Computed values

| Formula | Space group | Case | observed | Method | Remark | Result |
|---|---|---|---|---|---|---|
| Ag7InS4 | C2/m, monoclinic | - | - | PBEsol | - | frequency of the lowest Γ-point optical mode (negative values denote imaginary frequencies) 25.02 cm-1 |
| AlLaO3 | Imma, orthorhombic | at 2 GPa | - | PBEsol | doubtful | hole eff. mass (directional harmonic avg.) 1.545 m₀ |
| AlBN2 | P3m1, trigonal | - | - | HSE06 | - | calculated bandgap energy 5.47 eV |
| InGa3O6 | Cm | - | - | MACE-MPA-0 (machine-learned potential) | - | V/N 11.9 Å3/atom |
| ZrSi2O6 | C222, orthorhombic | +4.5% shear strain between [001] and [100] | - | CHGNet 0.3.0 (machine-learned potential) | - | elastic strain energy 2.254 meV atom⁻¹; stress in shear 0.962 GPa |
| ReMo2S5Se | - | two-dimensional (2D) nanosheet, +2% uniaxial strain along a shortest lattice vector | - | PET-MAD-S 1.6 (machine-learned potential) | - | elastic strain energy 4.050 meV atom⁻¹; uniaxial membrane stress (negative in compression) 2.068 N/m |
| AlN | P-6m2, hexagonal | - | - | PBEsol | - | ΔE relative to the ZB phase 722.2 meV atom⁻¹ |
| WNbSe4 | Cm, monoclinic | - | - | rev-vdW-DF2 | - | electronic DOS in a window of about ±0.2 eV centered on the Fermi energy 0.516 states/eV per atom |
| GaInSe2 | P-6m2, hexagonal | - | - | PET-OMAD-S+D3(BJ) (machine-learned potential) | - | V/N 25.1 Å3/atom |
| fluorite-type CoSi2 | Fm-3m | at 5 GPa | CoSi2 (Fm-3m) at ambient pressure: volume 12.87 Å³/atom (diffraction) | PBE | - | V/N 12.6 Å3/atom |
| GaInAu2O4 | C2/m, monoclinic | -2% uniaxial strain along [001] | - | PET-MAD-S 1.6 (machine-learned potential) | - | elastic strain energy 2.642 meV atom⁻¹; uniaxial normal stress (compression negative) -3.166 GPa |
| CuNiMn2Sb2 | R3m, rhombohedral | -0.8% uniaxial strain along [0001] | - | PBEsol | - | average transverse strain 0.225 % |
| Zn2CdMg3O6 | Cm, monoclinic | - | - | LDA | - | electron effective mass 0.24 m₀ |
| GeSiCSn | Pmm2, orthorhombic | at 10 GPa | - | RPBE | - | V/N 17.3 Å3/atom |
| LaTe3 | - | two-dimensional (2D) nanosheet, on the lattice of ThTe3 | - | HSE06 | doubtful: this k-mesh is coarse for a metal | vacuum work function 5.90 eV |
| InAlCdTe4 | I-4, tetragonal | - | - | PBE | - | V/N 35.4 Å3/atom |
| Mo4SeTe7 | Pm, monoclinic | -0.5% uniaxial strain along [100] | - | optB88-vdW | - | electronic DOS in a window of about ±0.4 eV centered on the Fermi energy 0.364 states/eV per atom |
| Hf2GeSiO8 | Imm2, orthorhombic | - | - | revTPSS | - | hole eff. mass (directional harmonic avg.) 1.685 m₀ |
| Mg2STe | P3m1, trigonal | - | - | PBEsol | - | frequency of the lowest Γ-point optical mode (negative values denote imaginary frequencies) 60.12 cm-1 |
| Sn4MgS3Se2 | Cm, monoclinic | - | - | LDA | doubtful: it includes the strain energy of another functional's geometry | E_f -0.62 eV/atom |
| SnSi5Ge6 | Cm | +2.4% uniaxial strain along [100] | - | PBE | - | a 13.69 Å; b lattice parameter 4.024 Å; unit cell dimension c 11.41 Å; mass density 4.075 g/cm³; mean distance to the closest neighbouring atom 2.455 Å; shortest center-to-vertex distance in the Sn coordination polyhedron 2.602 Å |
| Mo3W4Ta | Cmmm, orthorhombic | +2% uniaxial strain along [010] | - | PET-OMat-S (machine-learned potential) | - | elastic strain energy 5.821 meV atom⁻¹; uniaxial normal stress (compression negative) 5.756 GPa |
| NiCoSi4 | R-3m, rhombohedral | -0.75% uniaxial strain along [11-20] | - | GFN1-xTB (tight binding) | - | elastic strain energy 0.217 meV atom⁻¹; uniaxial normal stress (compression negative) -0.651 GPa |
| calcite-type VBO3 | - | no spin | - | PBE | - | electronic DOS in a window of about ±0.2 eV centered on the Fermi energy 1.422 states/eV per atom |
| Sn2GeSi | Pmm2 | +0.5% biaxial strain in the (001) plane | - | PBEsol | - | electronic DOS in a window of about ±0.2 eV centered on the Fermi energy 0.057 states/eV per atom |
| MgZn2O3 | P3m1 | +0.75% biaxial strain in the (0001) plane | MgZn2O3 (alloy, P63mc): band gap 3.99 eV (film, optical transmission) | LDA | - | calculated smallest direct gap 1.111 eV |
| CaPtCdSn | Amm2 | - | - | PBEsol | - | E_f -0.70 eV/atom |
| Ti2LaNaO6 | Imm2, orthorhombic | - | - | PBE | - | electron effective mass 0.82 m₀ |
| Sn2NiPdCu4 | Pmm2, orthorhombic | -3% biaxial strain in the (001) plane, other dimensions held | - | PBEsol | - | mean distance to the closest neighbouring atom 2.548 Å; shortest center-to-vertex distance in the Pd coordination polyhedron 2.620 Å; longest Pd–X distance (X = first-shell neighbor) 2.849 Å |
| TiTa3Mo4 | Cmm2 | -0.5% biaxial strain in the (010) plane | - | PET-OMat-S (machine-learned potential) | - | elastic strain energy 0.664 meV atom⁻¹; mean in-plane normal stress in the tension-positive convention -1.329 GPa |
| CuNa2ClBr2 | P3m1, trigonal | - | - | PBE | - | mass density 3.602 g/cm³; mean distance to the closest neighbouring atom 2.777 Å; a 4.061 Å; unit cell dimension c 9.838 Å; average distance from the Na site to its 6 nearest neighbors 2.943 Å |
| VBiBr6 | - | two-dimensional (2D) nanosheet, +3% uniaxial strain along a shortest lattice vector, other dimensions held | - | PBEsol | - | maximum local spin moment 1.869 μ_B |